In₁₂TaSb₃O₂₈ [C2/m]
functional: HSE06 hybrid DFT
calculated energy gap including spin-orbit interaction: 2.49 eV
volumetric mass density: 7.38 g/cm3
energy relative to competing phases: 82 meV/atom

La₂Sc₂Si₂O [I4/mmm]
functional: r2SCAN meta-GGA
bulk modulus K: 82 GPa

Sc₃ZrO₆ [P2₁/m]
functional: r2SCAN+rVV10
volume: 11.0 Å^3/atom

Cu3SbTe4 [I-42m]
functional: HSE06+D3
calculated electronic band gap: 0.00 eV

Ga₄GeAs₂Se [I4̄2m]
functional: HSE06 hybrid DFT
calculated electronic band gap: 1.35 eV

NaAg₁₅Cd₈Si₈S₃₂ [P1]
functional: r2SCANh
calculated energy gap including spin-orbit interaction: 2.22 eV
volumetric mass density: 4.40 g/cm3
energy relative to competing phases: 3 meV/atom

Na₂CdSiO₄ [Pc]
functional: r2SCAN meta-GGA
volume: 13.7 Å^3/atom

Ca₂Pb₃O₈ [C2/m]
functional: DD-r2SCANH with spin-orbit coupling
calculated electronic band gap: 3.29 eV

Zr₇N₈ [P1̄]
functional: r2SCAN meta-GGA
E_f: -1.89 eV per atom

Bi₄Te₅S [Cm]
functional: r2SCAN+rVV10
volumetric mass density: 7.41 g/cm3
energy relative to competing phases: 30 meV/atom
cohesive energy of the solid: 2.83 eV per atom

Nb₂Cr₂C₃(101̄7) slab [R3̄m]
functional: r2SCAN+rVV10
specific surface energy: 1.99 J m⁻²

zircon-type LuVO4 [I41/amd]
functional: DD-r2SCANH with spin-orbit coupling
calculated electronic band gap: 5.46 eV
experiment: band gap 3.87 eV (luminescence excitation spectra)